DFT results

CrInBr3 (P2_1/c) | HSE06 hybrid DFT | largest on-site spin moment: 3.787 Bohr magnetons
Cr3Fe2NiC (Fd-3m) | DFT (PBE) | largest on-site spin moment: 1.960 Bohr magnetons
Mn2Sb2O5 (P-3m1), at 4.5 GPa | rev-vdW-DF2 | largest on-site spin moment: 4.377 Bohr magnetons
Fe2CsF7 (I4/mcm) | PBE+U | largest on-site spin moment: 4.410 Bohr magnetons
corundum V2O3 (R-3c), +3% shear strain between [0001] and [1-100] | DFT (PBEsol) | largest on-site spin moment: 1.016 Bohr magnetons | strain energy Es: 4.375 meV/atom | shear stress: 4.934 GPa; vs lab value: unstrained V2O3 (R-3c): ordered moment 1.2 μB (for V)
Ti2MnCdO6 (R3) | LDA+U | largest on-site spin moment: 4.591 Bohr magnetons
O3-type CrNaS2 | HSE06 hybrid DFT | largest on-site spin moment: 3.044 Bohr magnetons; vs lab value: ordered moment 3 μB (O3-type layered, rhombohedral, for Cr, quoted experimental value)
MnCr2S4 (C2/m) | DFT (PBEsol) | largest on-site spin moment: 3.648 Bohr magnetons; vs lab value: MnCr2S4 (Fd-3m): ordered moment 4.7 μB (powder, for Mn, 4.2 K, neutron diffraction)
Co2EuSi2 (I4/mmm), -1% biaxial strain in the (001) plane | DFT (PBE) | largest on-site spin moment: 6.404 Bohr magnetons | strain energy Es: 2.276 meV/atom | mean biaxial stress (tension positive): -2.404 GPa
La3RuAl2O9 (P4/mmm) | DFT (PBE) (remark: doubtful) | largest on-site spin moment: 0.234 Bohr magnetons
AlNiLa2O6 (P4/mmm) | DFT (PBE) (remark: doubtful) | largest on-site spin moment: 0.196 Bohr magnetons
ZnMnSe2 (P-3m1) | r2SCAN meta-GGA | largest on-site spin moment: 4.383 Bohr magnetons
Ni3MgO4 (R-3m) | PW91 | largest on-site spin moment: 1.349 Bohr magnetons
NiAs-type MnSe (P6_3/mmc), -1% biaxial strain in the (0001) plane | PBE0 | largest on-site spin moment: 4.390 Bohr magnetons
Ni3TeO6 (R3), -2% biaxial strain in the (0001) plane | DFT (PBEsol) | largest on-site spin moment: 1.442 Bohr magnetons | strain energy Es: 8.035 meV/atom | mean biaxial stress (tension positive): -6.064 GPa; vs lab value: unstrained Ni3TeO6 (R3): ordered moment 1.93 μB (for Ni, 1.5 K, neutron powder diffraction)
YGdO3 (P3m1), on the lattice of LaYO3 | DFT (PBE) | largest on-site spin moment: 6.774 Bohr magnetons
Na2VO3 (Cmc21) | DFT (PBE) | largest on-site spin moment: 1.075 Bohr magnetons
EuO (Fm-3m), +1% uniaxial strain along [111] | PBE+U | largest on-site spin moment: 6.848 Bohr magnetons; vs lab value: unstrained EuO (rock salt, Fm-3m): ordered moment 6.9 μB (for Eu)
CrCuS2 (R3m), +2% biaxial strain in the (0001) plane | r2SCAN meta-GGA | largest on-site spin moment: 3.081 Bohr magnetons | strain energy Es: 6.539 meV/atom | mean biaxial stress (tension positive): 3.271 GPa; vs lab value: unstrained CrCuS2 (R3m): ordered moment 2.37 μB (for Cr, by neutron diffraction)
MnMgO3 (Pm-3m) | DFT (PBE) | largest on-site spin moment: 2.558 Bohr magnetons; vs lab value: MnMgO3 (R-3): ordered moment 2.527 μB (for Mn, 3 K, powder neutron diffraction)
AlCrZnO4 (Imma) | r2SCAN meta-GGA | largest on-site spin moment: 2.870 Bohr magnetons
NbVO4 (Cmmm), -4.5% uniaxial strain along [100] | HSE06 hybrid DFT | largest on-site spin moment: 1.479 Bohr magnetons
Mn2ZnO4 (Imma) | DFT-LDA | largest on-site spin moment: 4.476 Bohr magnetons
CoBrCl, two-dimensional crystal | PW91 | largest on-site spin moment: 2.470 Bohr magnetons